DFT results

compound, space group, system, functional, remark, result, experimental value
Li₃TiF₈, "Cmcm, No. 63", -, r²SCAN shifted to the HSE06 gap, -, direct optical absorption onset E_onset at 1 μm⁻¹ 4.11 eV; calculated onset–gap separation (E_onset − E_gap) 0.21 eV; direct optical absorption onset E_onset at 10 μm⁻¹ 4.72 eV; α at 589 nm (direct transitions only) 0.00 per μm; ideal solar cell efficiency for a 0.5 μm thick absorber with direct absorption only 0.0 %, -
YAl₆Si₁₈O₂N₃₀, "P1, No. 1", -, DFT (r2SCAN), -, shear modulus μ 123 GPa; Young modulus 309 GPa; Poisson's ratio 0.26; mass density 3.28 g/cm3; bulk modulus −V(∂P/∂V) 214 GPa; elastic anisotropy index Aᵁ 0.08, -
CsCdAlF₆, "Imma, No. 74", -, DFT (r2SCAN), -, hole effective mass along the b axis 1.3 m₀; mh* along a 10 m₀; effective hole mass along the crystallographic c axis 27 m₀, -
RuRhPt₄, "P4/mmm, No. 123", 99Ru nuclear gamma resonance (NGR) spectrum, DFT (r2SCAN), -, isomer shift at Ru nuclei with respect to a metallic Ru absorber -0.25 mm/s; Ru quadrupole coupling constant -0.10 mm/s; Vzz(Ru) -1.23 ×10²¹ V/m²; EFG asymmetry (Ru) 0.00, -
CuHg(SeO₃)₂, "P2₁/c, No. 14", -, r²SCAN+U, -, O 2p orbital occupancy per atom 4.9; mean energy of the filled oxygen 2p states measured from the valence band edge -2.85 eV, -
Gd₄Si₃S₁₂, "P2₁/c, No. 14", -, r²SCAN shifted to the HSE06 gap, -, direct optical absorption onset E_onset at 1 μm⁻¹ 3.47 eV; calculated onset–gap separation (E_onset − E_gap) 0.25 eV; direct optical absorption onset E_onset at 10 μm⁻¹ 4.11 eV; α at 589 nm (direct transitions only) 0.00 per μm; ideal solar cell efficiency for a 0.5 μm thick absorber with direct absorption only 1.4 %, -
ZrBeHg, "Cmcm, No. 63", -, DFT (r2SCAN), -, Bader partial charge averaged over Zr sites 1.31 e; Bader partial charge averaged over Be sites 0.39 e; Bader partial charge averaged over Hg sites -0.86 e, -
BaMgSbF₇, "P2₁/c, No. 14", -, r²SCAN shifted to the HSE06 gap, -, long-wavelength index of refraction 1.58; high-frequency relative permittivity 2.49; index of refraction at 589 nm 1.60; long-wavelength birefringence 0.013; optical birefringence at 589 nm 0.015; Abbe's number 47, -
InAlCl4, Pnma, -, r²SCAN+rVV10, -, average volume per atom 28.2 Å³ per atom, "volume 29.78 Å³/atom (298 K, diffraction)"
K5AuBr4, C2/m, -, r²SCAN+rVV10, -, Bader volume averaged over K sites 21.9 Å^3; Bader volume averaged over Au sites 51.0 Å^3; Bader volume averaged over Br sites 47.7 Å^3, -
Na3PdBr6, R-3, -, r²SCAN+rVV10, -, formation energy per atom -1.15 eV per atom, -
NiZr2Te4, Cm, -, r²SCAN+rVV10, "metallic, and in good metals electrons carry most of the heat", "K/G 1.63; longitudinal wave velocity 3.87 km/s; shear sound velocity 2.25 km/s; Debye sound velocity vD 2.50 km/s; T_Debye 251 K; κph,min 0.53 W/mK", -
Hf₂CrMn₃, "R3̄m, No. 166", -, DFT (r2SCAN), -, second-order elastic constant C11 219 GPa; second-order elastic constant C12 20.3 GPa; second-order elastic constant C13 19.8 GPa; second-order elastic constant C33 191 GPa; second-order elastic constant C44 76.7 GPa; second-order elastic constant C14 2.9 GPa, -
LaNb₂Ru₂, "I4/mmm, No. 139", -, DFT (r2SCAN), -, second-order elastic constant C11 206 GPa; second-order elastic constant C12 134 GPa; second-order elastic constant C13 109 GPa; second-order elastic constant C33 162 GPa; second-order elastic constant C44 18.3 GPa; second-order elastic constant C66 61.1 GPa, -
YMg₉Pd₃, "C2/m, No. 12", -, DFT (r2SCAN), -, λ at the reflectance dip 420 nm; reflectivity at the dip wavelength 49 %, -
MgPd2F8, C2/m, -, DFT (r2SCAN), -, c-axis electron effective mass 0.77 m₀, -
La4RuZn, C2/c, -, DFT (r2SCAN), -, λ at the reflectance dip 410 nm; reflectivity at the dip wavelength 45 %, -
RbSO₄F, "P1̄, No. 2", -, hybrid DFT (HSE06), -, calculated minimum direct band gap 5.22 eV; calculated SOC-corrected band gap 5.22 eV, -
C₄H₄N₄O₂, "Pccn, No. 56", -, hybrid DFT (HSE06), -, calculated minimum direct band gap 3.48 eV; calculated SOC-corrected band gap 3.29 eV, -
AgSeCl, "C2/m, No. 12", -, r²SCAN+rVV10, -, first-neighbor distance r(Se–Se) 2.23 angstrom; Ag–Cl nearest-neighbor distance 2.58 angstrom, -
CaAg3O(PO4)3, P21/m, -, DFT (r2SCAN), -, P–O nearest-neighbor distance 1.49 angstrom; Ag–O nearest-neighbor distance 1.99 angstrom; Ca–O nearest-neighbor distance 2.25 angstrom, -
C27H24FeN2, P1, -, r²SCAN+rVV10, -, formation energy per atom 0.01 eV per atom, -
Pd4SbP, Cmc21, -, DFT (r2SCAN), -, Vzz(Sb) -7.30 ×10²¹ V/m²; EFG asymmetry (Sb) 0.03; magnitude of the Sb quadrupole coupling constant 95.8 MHz; highest Sb NQR frequency 28.7 MHz; Vzz(P) -2.48 ×10²¹ V/m²; EFG asymmetry (P) 0.71, -
Y₂Fe₂Rh₂IrB₄, "Fmmm, No. 69", -, DFT (r2SCAN), -, average volume per atom 13.2 Å³ per atom, -